Simulation summary

Within DFT-PBEsol, triclinic Mg3MnSn2Br18 (P-1) (remark: doubtful: it relaxed to a cell whose proportions differ from the given one's by over 8%) is found to have an average volume per atom of 27.1 Å^3/atom.

Within DFT-PBEsol, orthorhombic Al3GaP3Sb (Amm2) is found to have an average volume per atom of 22.3 Å^3/atom.

Within PET-OMAD-S (machine-learned potential), tetragonal SnGe4C (I-4m2) is found to have an average volume per atom of 20.3 Å^3/atom.

Within DFT-r2SCAN, HfTa2C2 (Immm) is found to have an average volume per atom of 13.7 Å^3/atom.

Within SevenNet-0 (machine-learned potential), orthorhombic Mg2Y2Cu (Ibam) is found to have an average volume per atom of 24.5 Å^3/atom.

tetragonal Ba2Ag4SnAs3 (P-4m2) was studied in DFT-r2SCAN, where its average volume per atom equals 24.2 Å^3/atom.

Within DFT-PBEsol, monoclinic BeZn2CdSeTe3 (Cm) is found to have an average volume per atom of 26.3 Å^3/atom.

rhombohedral Sr7CaNi2S12 (R32) was studied in DFT-r2SCAN, where its average volume per atom equals 23.4 Å^3/atom.

Within HISS, Mg4Pt4Zn3In (P-43m) is found to have an average volume per atom of 19.4 Å^3/atom.

Within DFT-PBEsol, hexagonal ordered Mg0.25Cd0.75B2 (P6/mmm) is found to have an average volume per atom of 10.5 Å^3/atom.

monoclinic Pt2CuAgBi4 (P2/m) was studied in SOGGA, where its average volume per atom equals 22.5 Å^3/atom.

Within r2SCAN+rVV10, orthorhombic Mn2ZrWO8 (Cmmm) (remark: not the ground state) is found to have an average volume per atom of 11.4 Å^3/atom.

Within r2SCAN+rVV10, Fe3CoNi2Ge3 (Amm2) is found to have an average volume per atom of 12.3 Å^3/atom.

monoclinic Ba4SnGeBi4 (Cm) was studied in PET-OMat-S+D3(BJ) (machine-learned potential), where its average volume per atom equals 37.6 Å^3/atom.

Experimentally, ZrSe3 (P21/m) has a volume of 23.74 Å³/atom (diffraction). Within r2SCAN+D3(BJ), monoclinic zirconium triselenide (P2_1/m) is found to have an average volume per atom of 23.9 Å^3/atom.

Within DFT-r2SCAN, PbSi3C2Ge2 (Fmm2) is found to have an average volume per atom of 17.1 Å^3/atom.

Within DFT-r2SCAN, orthorhombic WMo2Ge6 (Immm) is found to have an average volume per atom of 15.0 Å^3/atom.

Within DFT-PBEsol, cubic dipotassium hexafluoronickelate (Fm-3m) is found to have an average volume per atom of 14.6 Å^3/atom.

orthorhombic BaSnRhGe2 (Fmm2) was studied in DFT-HSE06, where its average volume per atom equals 22.7 Å^3/atom.

Ga5AlN3As3 (P31m) was studied in DFT-r2SCAN, where its average volume per atom equals 16.5 Å^3/atom.

Within DFT (LDA), tetragonal CuAgHgSiS4 (I-4) is found to have an average volume per atom of 19.6 Å^3/atom.

Zr5NiZn4 (P4/mmm) was studied in DFT-PBEsol, where its average volume per atom equals 17.4 Å^3/atom.

cubic Sr7PbO8 (Fm-3m) was studied in r2SCAN+rVV10, where its average volume per atom equals 17.1 Å^3/atom.

Within DFT-r2SCAN, orthorhombic AgPtCuAl5 (Cmcm) is found to have an average volume per atom of 15.0 Å^3/atom.

Within PET-OMat-S (machine-learned potential), orthorhombic Sc2IrCoGa4 (Amm2) is found to have an average volume per atom of 16.5 Å^3/atom.

Within DFT-r2SCAN, monoclinic ordered Mg0.4Cd0.6Te (C2) is found to have an average volume per atom of 34.6 Å^3/atom.

Within SevenNet-0 (machine-learned potential), tetragonal UFe2P2 (I4/mmm) is found to have an average volume per atom of 13.5 Å^3/atom.

orthorhombic LaNiAu2 (Cmcm) was studied in DFT-PBEsol, where its average volume per atom equals 19.1 Å^3/atom.

tetragonal NaAuC2 (P4/mmm) was studied in PET-OMat-S (machine-learned potential), where its average volume per atom equals 18.9 Å^3/atom.

Within DFT-r2SCAN, monoclinic Rh2AlGaGe (Cm) is found to have an average volume per atom of 15.4 Å^3/atom.

Within SevenNet-0 (machine-learned potential), MgZn2SSe2 (I-4m2) is found to have an average volume per atom of 23.5 Å^3/atom.

Within DFT-HSE06, monoclinic Zn5CdS5Se (P2) is found to have an average volume per atom of 21.3 Å^3/atom.